* In4PAs3 (R-3m), neutral P vacancy, 32-atom cell: DFT (r2SCAN) average outward breathing displacement of the defect's nearest neighbours 0.180 angstrom, maximum displacement of a host atom from its unrelaxed position 0.182 angstrom
* AlCu₄ (P2₁/m, #11), (100) face, 8.4 Å thick: hybrid DFT (HSE06) electron work function 4.13 eV
* wurtzite BeO (P63mc), Pt substituting for Be, 1 in 18: r²SCANh computed widest DOS gap near the Fermi level EF 2.345 eV, computed gap between the highest occupied and lowest unoccupied levels 1.952 eV, total spin moment per cell 2 Bohr magnetons, highest spin moment of any atom 1.299 Bohr magnetons; vs experiment: undoped BeO (wurtzite, P63mc): band gap = 10.6 eV
* In₈Te₂Se₃S₃ (Pm, #6), neutral indium vacancy defect (site 4 of 8), 32-atom simulation cell, with respect to the elemental phases: r²SCAN+D4 (remark: doubtful: it includes the strain energy of another functional's geometry) defect formation enthalpy ΔHf 2.47 eV
* CuSiO₃ (Pmma, #51), niobium-for-silicon substitution, with 25% niobium: DFT (PBEsol) (remark: not the ground state; doubtful: the pseudopotential, basis or grid may have caused an error) computed widest DOS gap near the Fermi level EF 1.085 eV, computed gap between the highest occupied and lowest unoccupied levels 0.000 eV; vs experiment: undoped CuSiO3 (dehydrated dioptase, R-3): band gap = 3.52 eV (powder, 300 K, UV-VIS reflectance)
* NiPd₂VGe₂ (P4̄m2, #115): optB88-vdW magnetization M 0.38 μB per atom
* cubic TaKO₃, arsenic-for-tantalum substitution, with 25% arsenic: DFT (r2SCAN) strong-absorption edge at α = 10 × 10⁴ cm⁻¹ 3.862 eV, reflectivity R(λ = 589 nm) 15.49 %, n at 589 nm 2.298, k (589 nm) 0.000, n at 193 nm 1.171
* Tl₂Se₅, film, in (010) orientation,, ≈12-Å-thick layer: DFT (PBEsol) (remark: doubtful: the gap is so narrow that the bands may be crossed or inverted) computed band gap 0.14 eV
* ZrTi3N4H4 (I4mm): DFT (PBEsol) V/N 9.8 Å³/atom
* LiYB4H16 (P-42m): RS-DDH computed widest DOS gap near the Fermi level EF 8.584 eV, computed gap between the highest occupied and lowest unoccupied levels 8.584 eV
* Sb2STe2 (Cm), P substituting for S (3-fold site), 1 in 6: DFT (LDA) (remark: doubtful: it includes the strain energy of another functional's geometry) substitution energy E_sub 1.11 eV
* ordered Sn₀.₇₅Si₀.₂₅O₂ (P4̄m2, #115): DFT (r2SCAN) V/N 25.3 Å³/atom
* InSc₂Y₂N₅ (C2, #5): hybrid DFT (HSE06) computed band gap 1.87 eV
* MnPd10 (C2/m): DFT (PBEsol) bulk modulus 195 GPa
* RuV₃ (Cmcm, #63), (001) face, 6.3 Å thick: DFT (PBEsol) electron work function 4.79 eV
* NiCo₂Mo (I4/mmm, #139), neutral molybdenum vacancy defect, 32-atom simulation cell, with respect to the elemental phases: vdW-DF-cx (remark: doubtful: it includes the strain energy of another functional's geometry) defect formation enthalpy ΔHf 3.37 eV
* Y₂LaMg₅ (I4/mmm, #139), (100) face, 13.2 Å thick: HISS electron work function 3.49 eV
* TlBeCl₃ (C2/m, #12), (110) face, 6.8 Å thick: vdW-DF2 EA 3.10 eV
* Co₂NiGe₂ (P6̄m2, #187), gold-for-nickel substitution, 1-in-6 replacement: r²SCAN+rVV10 (remark: not the ground state; doubtful: it includes the strain energy of another functional's geometry) substitution energy E_sub 2.30 eV
* Au₂CaSi₂ (I4/mmm, #139): DFT (r2SCAN) unit cell dimension a 4.332 angstrom, unit-cell edge length c 10.05 angstrom; vs experiment: a = 4.32, c = 10.02 Å (diffraction)
* Mo4GaGeC2 (P-6m2), Zn substituting for Ge, 1 in 4: DFT (PBEsol) D(E) averaged from about 0.4 eV below to about 0.4 eV above EF 0.552 states/eV per atom
* SrAg2InGa (Imm2), (010) surface, 4.5 Å film: r²SCAN+SOC electron work function 3.58 eV
* Mg₄Sr (I4/m, #87), (110) face, 10.2 Å thick: HISS (remark: doubtful: it includes the strain energy of another functional's geometry) surface energy per unit area 0.66 J/m^2
* Cd4Se3S (P-43m): PET-MAD-S 1.6+D3(BJ) (machine-learned potential) alloy formation enthalpy from the F4̄3m parent compounds CdS and CdSe 3.265 meV atom⁻¹
* ZrTi₂CrN₄ (I4/mmm, #139), neutral titanium vacancy defect, simulation box of 32 atoms: MGGAC D(E) averaged from about 0.4 eV below to about 0.4 eV above EF 0.366 states/eV per atom, degree of spin polarisation around EF 10.66 %, total spin moment per cell 10.64 Bohr magnetons, highest spin moment of any atom 2.708 Bohr magnetons
* Pb5SnTe6 (C2/m), (010) surface, 13.6 Å film: hybrid DFT (HSE06) EA 3.67 eV
* NaAgGa2Se4 (I-4): hybrid DFT (HSE06) average electron effective mass 0.17 m_e
* Ag2Cu3Al2 (R3m), neutral Cu vacancy (next to 6 Al and 6 Cu), 28-atom cell: DFT (PBEsol) D(E) averaged from about 0.4 eV below to about 0.4 eV above EF 0.317 states/eV per atom
* Ni₄Co₂Fe (R3m, #160), lithium-for-nickel substitution (next to 3 Co and 9 Ni), with 6.25% lithium: DFT (r2SCAN) unit cell dimension a 2.471 angstrom, unit-cell edge length c 42.80 angstrom, mean dopant-site bond length (CN = 12) 2.486 angstrom, volume change per atom 0.184 %
* Cu₂Co₅ (Immm, #71): BEEF-vdW D(E) averaged from about 0.2 eV below to about 0.2 eV above EF 1.092 states/eV per atom, degree of spin polarisation around EF -72.09 %, highest spin moment of any atom 1.662 Bohr magnetons
* Zr₄Mg₅ (I4/mmm, #139): hybrid DFT (HSE06) V/N 22.8 Å³/atom
* BiSnCdSb (I2₁2₁2₁, #24): DFT (PBEsol) enthalpy of formation 0.06 eV atom⁻¹